Formula; Space group; System; Theory; Remark; Result; expt.
HfWC; -; (112̄0) surface slab, about 8 Å thick, with Ta for the outermost Hf; PBEsol; -; "mean nearest-neighbour distance 2.100 angstrom; z_max − z_min of the atomic positions 6.141 angstrom; distance from a substituted site to the nearest host atom in the film 2.096 angstrom"; -
LaY₂BiSe₄; P4/mmm, tetragonal; -; LDA (VWN); doubtful: it includes the strain energy of another functional's geometry; E_mix (ref. LaY₃Se₄ and LaBi₃Se₄, both Pm3̄m) 52.70 meV per atom; -
Na4Cl3Br; Immm; Se substituting for Cl (site 1 of 2), under -0.75% of biaxial strain in the (100) plane, 16.7% Se; PBEsol; doubtful; "computed widest DOS gap near the Fermi level EF 3.442 eV; computed HOMO-LUMO energy gap ΔEHL 0.000 eV"; -
InGaAl6As8; P1; -; r2SCAN; -; directional harmonic mean hole mass ⟨1/mh*⟩⁻¹ 0.232 mₑ; -
InGaO₃; R3̄, rhombohedral; -; SevenNet-0+D3(BJ) (machine-learned potential); -; "arithmetic mean of the Voigt and Reuss shear moduli 63.62 GPa; Young's modulus (Voigt–Reuss–Hill average) 170.5 GPa; c11 292.9 GPa; c12 153.1 GPa; c13 118.9 GPa; c33 242.9 GPa"; -
aluminum oxychloride; Pmmn, orthorhombic; -; LDA; -; "computed widest DOS gap near the Fermi level EF 5.689 eV; computed HOMO-LUMO energy gap ΔEHL 5.689 eV"; -
NbSiAs (100) surface; P4/nmm, tetragonal; 10.4 Å film; PBE; -; E_vac − EF 4.4 eV; -
α-tin monoxide; -; under -0.75% of biaxial strain in the (001) plane; PBE+D3(BJ); -; "unit cell dimension a 3.808 angstrom; c-axis lattice parameter 4.783 angstrom"; unstrained SnO (tP4, P4/nmm): a = 3.81 Å
1T-hafnium diselenide; P3̄m1, trigonal; ultrathin sheet, 4 layers; LDA; -; cleavage energy 0.2 J/m2; -
Y2GeI2; R-3m; -; PBE+D3(BJ); -; computed HOMO-LUMO energy gap ΔEHL 0.092 eV; -
MgTiO3; -; neutral Ti-on-Mg antisite in a sheet, 30-atom cell, from the pure elements; LDA; doubtful: it includes the strain energy of another functional's geometry; formation enthalpy 1.0 eV; -
ferroelectric orthorhombic zirconia (100) surface; -; 7.9 Å film; rSCAN; doubtful: a label or description may not fit the structure that was computed; computed E_gap 4.0 eV; bulk ZrO2 (phase not stated): band gap = 5.83 eV
titanium trisulfide; P2₁/m, monoclinic; -; r2SCAN+D3(BJ); -; "unit cell dimension a 4.980 angstrom; cell parameter along the b axis 3.396 angstrom; c-axis lattice parameter 8.781 angstrom"; a = 4.948, b = 3.379, c = 8.748 Å (single crystal, single-crystal X-ray diffraction, on the paper's own axes)
In₂GaAs₂Sb (010) surface; Imm2, orthorhombic; 13.1 Å film; PBE; -; "mean nearest-neighbour distance 2.593 angstrom; slab thickness d between the centres of the outermost atoms 11.25 angstrom; minimum interatomic distance 2.507 angstrom"; -
Sc₂ZnSiO₆; P2₁/c, monoclinic; neutral zinc vacancy, 40-atom cell, from the pure elements; MACE-MPA-0 (machine-learned potential); -; formation enthalpy 3.5 eV; -
NiAs-type nickel(II) sulfide; -; -; MACE-MPA-0 (machine-learned potential); -; V/N 13 A^3/atom; volume = 13.71 Å³/atom (300 K, diffraction)
ZrTi₃Si₃Ge; Pm, monoclinic; neutral titanium on the zirconium site, 32-atom cell, from the pure elements; PBE; -; formation enthalpy 0.3 eV; -
CuPt-ordered In₂PAs; -; substitutional ruthenium impurity at the indium site (next to 3 As and 1 P), 1 in 14; r2SCAN; -; "unit cell dimension a 4.219 angstrom; c-axis lattice parameter 20.71 angstrom; average bond length at the dopant site (4 nearest neighbors) 2.343 angstrom; relative change in volume per atom -1.691 %"; -
Rb4F2BrCl; P4/m; -; r2SCAN; -; "arithmetic mean of the Voigt and Reuss shear moduli 9.24 GPa; Young's modulus (Voigt–Reuss–Hill average) 23.47 GPa; max. Γ phonon freq. (computed cell) 229.2 1/cm"; -
scrutinyite (lead dioxide); -; (100)-oriented surface, 10.1 Å film; PBEsol; -; surface energy γ 1.2 J/m2; -
gallium phosphide; R3̄m, rhombohedral; neutral lithium at an interstitial site, 28-atom cell; r2SCAN; -; "computed widest DOS gap near the Fermi level EF 0.988 eV; computed HOMO-LUMO energy gap ΔEHL 0.000 eV"; undoped GaP (phase not stated): band gap = 2.24 eV (indirect, fundamental absorption edge)
In₂GaP₃ (100) surface; I4̄m2, tetragonal; 4.0 Å film; r2SCAN+D3(BJ); -; E_vac − E_VBM 5.5 eV; -
zinc metasilicate (100) surface; C2/m, monoclinic; 17.6 Å film; LDA; -; computed smallest direct gap 1.814 eV; -
wurtzite zinc telluride (112̄0) surface; P6₃mc, hexagonal; 6.5 Å film; PBE; -; electron affinity 3.4 eV; ZnTe (zincblende, F-43m): electron affinity = 3.53 eV (300 K)